GeSe3 (P21/c) was studied in r2SCAN+rVV10, where its volume equals 27.6 Å³/atom. Ni2WO4(O2) (Pbcn, #60) was studied in r2SCAN+U, where its volume equals 10.9 Å³/atom. Within r2SCAN meta-GGA, MgRu (P41, #76) is found to have a volume of 15.9 Å³/atom. CuV2O5 (Pmmn, #59) was studied in r2SCAN+U, where its volume equals 13.7 Å³/atom. Within r2SCAN+rVV10, RuVO5 (Pnma, #62) is found to have a volume of 13.1 Å³/atom. Within r2SCAN+U, BaFe2O4 (R-3m, #166) is found to have a volume of 15.5 Å³/atom. When BaFe2O4 (Cmc21) is measured, the volume is 15.40 Å³/atom (diffraction). YPtAuZn (F-43m, #216) was studied in r2SCAN+rVV10, where its volume equals 18.4 Å³/atom. Within r2SCAN+rVV10, MoSe4 (P21) is found to have a volume of 24.9 Å³/atom. Fe6TeO12 (R-3, #148) was studied in r2SCAN meta-GGA, where its volume equals 10.3 Å³/atom. Pt3AlO2 (P3m1, #156) was studied in r2SCAN meta-GGA, where its volume equals 12.0 Å³/atom. Within r2SCAN meta-GGA, CaMnGe (Pnma, #62) is found to have a volume of 21.0 Å³/atom. In experiments on CaMnGe (P4/nmm), the volume is 21.53 Å³/atom (diffraction). Tl2Ca2O5 (Cmcm, #63) was studied in r2SCAN meta-GGA, where its volume equals 14.0 Å³/atom. Within r2SCAN meta-GGA, CoPd4B (C2/m, #12) is found to have a volume of 13.3 Å³/atom. Within r2SCAN meta-GGA, SrZnAl2S5 (P212121, #19) is found to have a volume of 22.8 Å³/atom. Within r2SCAN+rVV10, Pd2S (P-421c) is found to have a volume of 16.6 Å³/atom. Within r2SCANh, Lu2CuFeO5 (R3m) is found to have a volume of 13.1 Å³/atom. Fe2O3 (Imma) was studied in r2SCAN+U, where its volume equals 11.1 Å³/atom. Measurements on Fe2O3 (R-3c) find a volume of 10.09 Å³/atom (diffraction). CuAl3O6 (Pc, #7) was studied in r2SCAN meta-GGA, where its volume equals 8.7 Å³/atom. Within r2SCAN meta-GGA, Ru4B (P63/mmc, #194) is found to have a volume of 12.2 Å³/atom. WOs (P-6m2, #187) was studied in r2SCAN meta-GGA, where its volume equals 14.9 Å³/atom. Within r2SCAN meta-GGA, MnCoGe2 (Pmmm, #47) is found to have a volume of 14.5 Å³/atom. Within r2SCAN+rVV10, Au2ScRuO6 (Imma, #74) is found to have a volume of 12.2 Å³/atom. CoPdGe (Pnma) was studied in r2SCAN meta-GGA, where its volume equals 13.4 Å³/atom. Within DFT (PBEsol), ThCr2Ge2 (I4/mmm, #139) is found to have a volume of 17.8 Å³/atom.